{"formula": "Au2AlGaO4", "sg": "R-3m", "case": "on the lattice of Ag2AlGaO4", "xc": "GAM", "shear modulus (Hill average) [GPa]": 60.37, "Young's modulus (Hill average) [GPa]": 158.3, "elastic constant C11 [GPa]": 237.6, "elastic constant C12 [GPa]": 84.29, "elastic constant C13 [GPa]": 69.48}
{"formula": "tetragonal NiCo2Fe9", "sg": "P4/mmm, No. 123", "xc": "GGA-PBEsol", "shear modulus (Hill average) [GPa]": 99.76, "Young's modulus (Hill average) [GPa]": 258.4, "elastic constant C11 [GPa]": 356.9, "elastic constant C12 [GPa]": 92.26, "elastic constant C13 [GPa]": 173.5, "elastic constant C33 [GPa]": 302.9}
{"formula": "In4Bi2Se9", "sg": "P-1", "xc": "MACE-MPA-0+D3(BJ) (machine-learned potential)", "shear modulus (Hill average) [GPa]": 16.76, "Young's modulus (Hill average) [GPa]": 43.20, "Poisson's ratio (Hill average)": 0.289}
{"formula": "rhombohedral NiNb7", "sg": "R-3m, No. 166", "xc": "SevenNet-l3i5 (machine-learned potential)", "shear modulus (Hill average) [GPa]": 27.43, "Young's modulus (Hill average) [GPa]": 78.23, "elastic constant C11 [GPa]": 204.4, "elastic constant C12 [GPa]": 154.3, "elastic constant C13 [GPa]": 164.2, "elastic constant C33 [GPa]": 213.2}
{"formula": "monoclinic In3PtAg", "sg": "P2/m, No. 10", "xc": "PET-OMat-S (machine-learned potential)", "shear modulus (Hill average) [GPa]": 18.61, "Young's modulus (Hill average) [GPa]": 51.15, "Poisson's ratio (Hill average)": 0.374, "longitudinal speed of sound in a polycrystal [km/s]": 3.083, "transverse speed of sound in a polycrystal [km/s]": 1.384, "elastic Debye temperature [K]": 165.6}
{"formula": "tetragonal CuPt5Si", "sg": "P4/mmm, No. 123", "case": "on the lattice of Pt5AgSi", "xc": "PET-OMat-S (machine-learned potential)", "shear modulus (Hill average) [GPa]": 53.41, "Young's modulus (Hill average) [GPa]": 144.7, "elastic constant C11 [GPa]": 222.9, "elastic constant C12 [GPa]": 154.6, "elastic constant C13 [GPa]": 133.0, "elastic constant C33 [GPa]": 208.1}
{"formula": "Li2ZnGeTe4", "sg": "I-42m", "xc": "SevenNet-l3i5 (machine-learned potential)", "shear modulus (Hill average) [GPa]": 10.85, "Young's modulus (Hill average) [GPa]": 28.74, "elastic constant C11 [GPa]": 40.33, "elastic constant C12 [GPa]": 26.03, "elastic constant C13 [GPa]": 20.59, "elastic constant C33 [GPa]": 32.95}
{"formula": "CoInAl4", "sg": "Pm", "xc": "MACE-MPA-0 (machine-learned potential)", "shear modulus (Hill average) [GPa]": 26.98, "Young's modulus (Hill average) [GPa]": 70.51, "Poisson's ratio (Hill average)": 0.307, "longitudinal speed of sound in a polycrystal [km/s]": 4.637, "transverse speed of sound in a polycrystal [km/s]": 2.448, "elastic Debye temperature [K]": 314.9}
{"formula": "TaW7", "sg": "P4/mmm", "xc": "EAM (force field)", "shear modulus (Hill average) [GPa]": 144.9, "Young's modulus (Hill average) [GPa]": 373.4, "elastic constant C11 [GPa]": 491.5, "elastic constant C12 [GPa]": 190.4, "elastic constant C13 [GPa]": 202.8, "elastic constant C33 [GPa]": 473.3}
{"formula": "rhombohedral BiGaCd2O6", "sg": "R3, No. 146", "xc": "r²SCAN", "shear modulus (Hill average) [GPa]": 65.58, "Young's modulus (Hill average) [GPa]": 172.3, "elastic constant C11 [GPa]": 284.9, "elastic constant C12 [GPa]": 141.2, "elastic constant C13 [GPa]": 98.04}
{"formula": "Cs2TlAlCl6", "sg": "Fm-3m", "case": "on the lattice of Cs2TlRhCl6", "xc": "r²SCAN", "shear modulus (Hill average) [GPa]": 10.15, "Young's modulus (Hill average) [GPa]": 26.99, "elastic constant C11 [GPa]": 54.64, "elastic constant C12 [GPa]": 12.35, "elastic constant C44 [GPa]": 5.91}
{"formula": "K5CuO2Te", "sg": "P4/mmm", "xc": "GGA-PBEsol", "shear modulus (Hill average) [GPa]": 11.32, "Young's modulus (Hill average) [GPa]": 29.46, "elastic constant C11 [GPa]": 45.67, "elastic constant C12 [GPa]": 9.16, "elastic constant C13 [GPa]": 15.75}
{"formula": "cubic Ga4As3P", "sg": "P-43m, No. 215", "xc": "GGA-PBEsol", "shear modulus (Hill average) [GPa]": 45.64, "Young's modulus (Hill average) [GPa]": 113.4, "elastic constant C11 [GPa]": 116.0, "elastic constant C12 [GPa]": 52.03, "elastic constant C44 [GPa]": 57.91}
{"formula": "Mn5Pt", "sg": "P-62m", "case": "on the lattice of Mn5Ni", "xc": "SevenNet-l3i5 (machine-learned potential)", "shear modulus (Hill average) [GPa]": 76.91, "Young's modulus (Hill average) [GPa]": 218.1, "elastic constant C11 [GPa]": 586.5, "elastic constant C12 [GPa]": 463.9, "elastic constant C13 [GPa]": 317.6, "elastic constant C33 [GPa]": 623.7}
{"formula": "Au3Cd2AsO6", "sg": "C2/m", "xc": "MACE-MPA-0 (machine-learned potential)", "shear modulus (Hill average) [GPa]": 26.57, "Young's modulus (Hill average) [GPa]": 73.54, "Poisson's ratio (Hill average)": 0.384, "longitudinal speed of sound in a polycrystal [km/s]": 3.924, "transverse speed of sound in a polycrystal [km/s]": 1.703, "elastic Debye temperature [K]": 232.7}
{"formula": "rhombohedral HfIn2MgO6", "sg": "R-3, No. 148", "xc": "SevenNet-l3i5 (machine-learned potential)", "remark": "doubtful: the cells may differ in a second way, such as a distortion that only some of them made, so their differences needn't come from the stated change", "shear modulus (Hill average) [GPa]": 65.16, "Young's modulus (Hill average) [GPa]": 167.0, "elastic constant C11 [GPa]": 238.8, "elastic constant C12 [GPa]": 104.7, "elastic constant C13 [GPa]": 70.43, "elastic constant C33 [GPa]": 192.3}
{"formula": "orthorhombic Pb3ZnSe2Te2", "sg": "Cmmm, No. 65", "xc": "MACE-MPA-0 (machine-learned potential)", "shear modulus (Hill average) [GPa]": 17.62, "Young's modulus (Hill average) [GPa]": 46.11, "Poisson's ratio (Hill average)": 0.308, "longitudinal speed of sound in a polycrystal [km/s]": 2.909, "transverse speed of sound in a polycrystal [km/s]": 1.531, "elastic Debye temperature [K]": 163.4}
{"formula": "monoclinic Cu2SiSe3", "sg": "Cc, No. 9", "xc": "PET-OMat-S+D3(BJ) (machine-learned potential)", "shear modulus (Hill average) [GPa]": 27.20, "Young's modulus (Hill average) [GPa]": 72.49, "Poisson's ratio (Hill average)": 0.332, "longitudinal speed of sound in a polycrystal [km/s]": 4.508, "transverse speed of sound in a polycrystal [km/s]": 2.259, "elastic Debye temperature [K]": 276.3}
{"formula": "CdHg3Zn4Se8", "sg": "P3m1", "xc": "Stillinger-Weber (force field)", "shear modulus (Hill average) [GPa]": 24.49, "Young's modulus (Hill average) [GPa]": 64.60, "elastic constant C11 [GPa]": 103.0, "elastic constant C12 [GPa]": 46.18, "elastic constant C13 [GPa]": 37.67, "elastic constant C33 [GPa]": 88.96}
{"formula": "tetragonal Au2UB2C", "sg": "I4/mmm, No. 139", "xc": "MACE-MPA-0 (machine-learned potential)", "shear modulus (Hill average) [GPa]": 43.66, "Young's modulus (Hill average) [GPa]": 120.5, "highest zone-centre vibration of the computed cell [cm⁻¹]": 1404, "Poisson's ratio (Hill average)": 0.380}
{"formula": "cubic ZnSr3O4", "sg": "Pm-3m, No. 221", "xc": "rigid-ion Morse (force field)", "shear modulus (Hill average) [GPa]": 46.04, "Young's modulus (Hill average) [GPa]": 116.3, "elastic constant C11 [GPa]": 177.1, "elastic constant C12 [GPa]": 34.03, "elastic constant C44 [GPa]": 34.02, "Poisson's ratio (Hill average)": 0.263}
{"formula": "tetragonal Al4Co2Fe", "sg": "I4/mmm, No. 139", "xc": "MACE-MPA-0 (machine-learned potential)", "shear modulus (Hill average) [GPa]": 92.01, "Young's modulus (Hill average) [GPa]": 229.1, "elastic constant C11 [GPa]": 260.8, "elastic constant C12 [GPa]": 96.07, "elastic constant C13 [GPa]": 98.31, "elastic constant C33 [GPa]": 240.9}
{"formula": "hexagonal AlRbPH", "sg": "P6_3mc, No. 186", "xc": "GGA-PBEsol", "shear modulus (Hill average) [GPa]": 26.10, "Young's modulus (Hill average) [GPa]": 64.54, "elastic constant C11 [GPa]": 88.19, "elastic constant C12 [GPa]": 33.95, "elastic constant C13 [GPa]": 19.86}
{"formula": "monoclinic Bi2S3 (bismuth sulphide)", "sg": "P2_1/m, No. 11", "experimental value": "Bi2S3 (Pnma): Young's modulus = 41.5 GPa, longitudinal speed of sound = 2.864 km/s, transverse speed of sound = 1.6 km/s", "xc": "MACE-MPA-0 (machine-learned potential)", "shear modulus (Hill average) [GPa]": 11.31, "Young's modulus (Hill average) [GPa]": 29.00, "Poisson's ratio (Hill average)": 0.282, "longitudinal speed of sound in a polycrystal [km/s]": 2.566, "transverse speed of sound in a polycrystal [km/s]": 1.414, "elastic Debye temperature [K]": 150.7}